First-principles data

When YZrNi10 intermetallic [Pmmm] is calculated with DFT-r2SCAN, the net moment is 0.28 μB per atom.
When the sodium titanium bismuth oxide Na2Ti2Bi2O [I4/mmm] is calculated with DFT-r2SCAN, the net moment is 0.00 μB per atom.
We ran DFT-r2SCAN on ThB12H12 [Cc] and found that its net moment is 0.00 μB per atom.
We ran r²SCAN+U on BaPu(PO4)2 [C2/m] and found that its net moment is 0.33 μB per atom.
We ran DFT-r2SCAN on Sc5Fe intermetallic [C2/m] and found that its net moment is 0.00 μB per atom.
When Ba4CoRe2O12 [R-3m] is calculated with r²SCAN+U, the net moment is 0.16 μB per atom. Measurements on it find a saturation moment per atom of 0.08421 μB (powder, 1.8 K, SQUID saturation magnetization).
When Sr2NiNbO6 [I4/m] is calculated with r²SCAN+U, the net moment is 0.10 μB per atom.
When MgCo [P4/nmm] is calculated with DFT-r2SCAN, the net moment is 0.89 μB per atom.
We ran DFT-r2SCAN on NiPt2 intermetallic [P2_1/c] and found that its net moment is 0.54 μB per atom.
We ran r²SCAN+U on the yttrium silver cobalt oxide YAg3Co4O12 [Im-3] and found that its net moment is 0.00 μB per atom.
When Ti5Zn6In [Immm] is calculated with DFT-r2SCAN, the net moment is 0.00 μB per atom.
We ran r²SCAN+U+rVV10 on the potassium vanadium chloride K2VCl6 [Pnnm] and found that its net moment is 0.11 μB per atom.
We ran DFT-r2SCAN on BaAgCd2F8 [P-1] and found that its net moment is 0.00 μB per atom.
We ran r²SCAN+rVV10 on the calcium palladium antimonide Ca6PdSb2 [P-62m] and found that its net moment is 0.08 μB per atom.
We ran r²SCAN+rVV10 on KRhH2F8 [P-1] and found that its net moment is 0.00 μB per atom.
We ran DFT-r2SCAN on Co13Ni3 intermetallic [Amm2] and found that its net moment is 1.59 μB per atom.